Calculated properties

Compound & Space group & System & Theory & Remark & Result & expt. \\
\hline
Ta3Ru3Ge2Si & P-6 & - & LDA (VWN) & - & density of states at the Fermi level 0.715 states/eV per atom & - \\
WSeTe & - & two-dimensional crystal, isotropic in-plane strain of +3% & Stillinger-Weber (force field) & - & energy relative to the unstrained cell 22.59 meV/atom; mean in-plane stress, positive in tension 3.367 N/m & - \\
MgZr & P-6m2 & - & PBEsol & - & density of states within about 0.2 eV of the Fermi level 0.602 states/eV per atom & - \\
rock-salt LaAs & Fm-3m, No. 225 & - & PBE & - & bulk modulus 66 GPa & bulk modulus = 92 GPa \\
rhombohedral HfSiGe2 & R3m, No. 160 & - & LDA+SOC & doubtful: it includes the strain energy of another functional's geometry & formation energy 0.34 eV per atom & - \\
Pb2SSe & - & two-dimensional crystal & HSE03 & doubtful & electron affinity 2.90 eV & - \\
orthorhombic hafnium platinum germanide (HfPtGe2) & Pmn2_1, No. 31 & - & PBE & - & density of states within about 0.2 eV of the Fermi level 0.387 states/eV per atom & - \\
ZrTiH4 & C2/m & -3% biaxial strain in the (001) plane & MACE-MPA-0 (machine-learned potential) & doubtful & energy relative to the unstrained cell 10.58 meV/atom; mean in-plane stress, positive in tension -6.735 GPa & - \\
monoclinic cadmium zinc tungsten oxide (CdZnW2O8) & P2, No. 3 & uniaxial strain ε = +2.4% along [100] & TPSS & doubtful & hole mass (harmonic mean over directions) 1.060 m_e & - \\
orthorhombic PbSiGe2 & Pmm2, No. 25 & uniaxial strain ε = +4.5% along [100] & PBE & doubtful & density of states within about 0.2 eV of the Fermi level 0.116 states/eV per atom & - \\
orthorhombic scandium indium nitride (ScInN2) & Pmm2, No. 25 & - & MACE-MPA-0 (machine-learned potential) & without LO-TO splitting & highest zone-center phonon frequency 570 cm⁻¹ & - \\
monoclinic AsPN2Cl4 & Cm, No. 8 & uniaxial strain ε = +3% along [010] & PBE+D3(BJ) & doubtful & hole mass (harmonic mean over directions) 3.488 m_e & - \\
orthorhombic titanium tungsten nitride (Ti2WN3) & Immm, No. 71 & - & PBEsol & - & formation energy -1.36 eV per atom & - \\
trigonal MgCd5S3Se3 & P3m1, No. 156 & - & PBE & - & volume 27.4 Å³ per atom & - \\
orthorhombic cadmium zinc oxide (CdZn2O3) & Imm2, No. 44 & +1.5% (001) biaxial strain & PBEsol & - & lowest optical phonon at the zone centre (negative if imaginary) 80.14 cm⁻¹ & - \\
hexagonal Ga2SeS & P6_3mc, No. 186 & uniaxial strain ε = -1% along [1-100] & PBEsol+D3 & - & mean electron effective mass 0.42 electron masses & - \\
TiSSe & - & two-dimensional crystal & r²SCAN & - & density of states within about 0.2 eV of the Fermi level 0.158 states/eV per atom & - \\
cubic BaTiO3 & Pm-3m & -1.2% uniaxial strain along [111] & rigid-ion Morse (force field) & - & energy relative to the unstrained cell 1.806 meV/atom; uniaxial stress, positive in tension -3.771 GPa & - \\
rhombohedral zinc hafnium tin oxide (Zn2HfSnO6) & R3, No. 146 & at p = 16 GPa & r2SCAN+rVV10 & - & mean electron effective mass 0.34 electron masses & - \\
cubic barium aluminum tantalum oxide (Ba2AlTaO6) & Fm-3m, No. 225 & - & HSEsol & - & calculated band gap 5.04 eV & - \\
VGeSi & P4mm & - & LDA & - & volume 13.2 Å³ per atom & - \\
HfZr2CN2 & P3m1 & at 8 GPa & LDA & - & density of states at the Fermi level 0.308 states/eV per atom & - \\
rhombohedral Ni-Cu-Sn compound Ni3Cu3Sn2 & R-3m, No. 166 & at p = 4 GPa & PBE & - & volume 13.4 Å³ per atom & - \\
Al4Se3Te3 & P2/m & - & PBE+D3(BJ) & - & formation energy -0.53 eV per atom & - \\
paratellurite (TeO2) & - & - & PBEsol & - & lattice constant a 4.822 Å; lattice constant c 7.448 Å; density 6.122 g/cm³; mean distance to the nearest neighbour 1.918 Å; shortest distance from O to its first shell of neighbours 1.918 Å; longest distance from O to its first shell of neighbours 2.132 Å & a = 4.81, c = 7.613 Å (paratellurite, tetragonal), density = 5.75 g/cm³ \\
trigonal Ga5SbP6 & P3m1, No. 156 & - & PBEsol & - & calculated band gap 0.00 eV & - \\
rhombohedral cadmium zinc telluride (CdZnTe2) & R3m, No. 160 & - & PET-MAD-S 1.6 (machine-learned potential) & - & elastic constant C44 16.22 GPa; Poisson's ratio (Hill average) 0.307; longitudinal speed of sound in a polycrystal 3.423 km/s; transverse speed of sound in a polycrystal 1.807 km/s; elastic Debye temperature 189.9 K & - \\
orthorhombic TiNbGe2Si2 & F222, No. 22 & - & r²SCAN & - & calculated band gap 0.00 eV & - \\
monoclinic MgSiO3 & C2/m, No. 12 & - & MACE-MPA-0+D3(BJ) (machine-learned potential) & - & volume 9.2 Å³ per atom & MgSiO3 (Pbca): volume = 10.41 Å³/atom (diffraction) \\
trigonal Fe-Co-Pd compound FeCoPd & P3m1, No. 156 & - & AM05 & - & density of states within about 0.2 eV of the Fermi level 1.208 states/eV per atom; mean Fermi velocity 2.355 10⁵ m/s; spin polarisation near the Fermi level -71.77 %; largest spin moment on one atom 2.692 μB & - \\
rhombohedral Y2TeO6 & R-3, No. 148 & - & MACE-MPA-0 (machine-learned potential) & - & shear modulus (Hill average) 30.80 GPa; Young's modulus (Hill average) 62.41 GPa; elastic constant C11 76.61 GPa; elastic constant C12 28.57 GPa; elastic constant C13 -23.22 GPa; elastic constant C33 81.07 GPa & - \\
hexagonal NbSiC2 & P6_3mc, No. 186 & - & PBE & - & density of states at the Fermi level 0.448 states/eV per atom & - \\